First-principles data

At the HISS level, FeRuRhGe in F-43m (remark: without LO-TO splitting) shows a top zone-centre optical mode of 249 cm-1. Experimentally, YInO3 (P63cm) has a highest zone-centre phonon of 611 cm⁻¹ (powder, 295 K, Raman). At the DFT-PBEsol level, yttrium indate in Pnma (remark: without LO-TO splitting) shows a top zone-centre optical mode of 613 cm-1. At the DFT-r2SCAN level, Zr6PtSb2 in P-62m (biaxially strained by +3.6% in the (11-20) plane) (remark: without LO-TO splitting) shows a top zone-centre optical mode of 215 cm-1. According to DFT-PBEsol, Pd2Au2Sn in I4/mmm (remark: without LO-TO splitting) has a top zone-centre optical mode of 156 cm-1. At the PBEsol+U level, SrNiF6 in R-3 (remark: without LO-TO splitting) shows a top zone-centre optical mode of 633 cm-1. At the DFT-r2SCAN level, lutetium hafnate in C2/m (with the lattice vectors of La2Hf2O7) (remark: without LO-TO splitting) shows a top zone-centre optical mode of 736 cm-1. According to DFT-r2SCAN, InAl3AsBi3 in Amm2 (remark: without LO-TO splitting) has a top zone-centre optical mode of 323 cm-1. According to r2SCAN+D3(BJ), alpha-BaZrP2O8 (remark: without LO-TO splitting) has a top zone-centre optical mode of 1195 cm-1.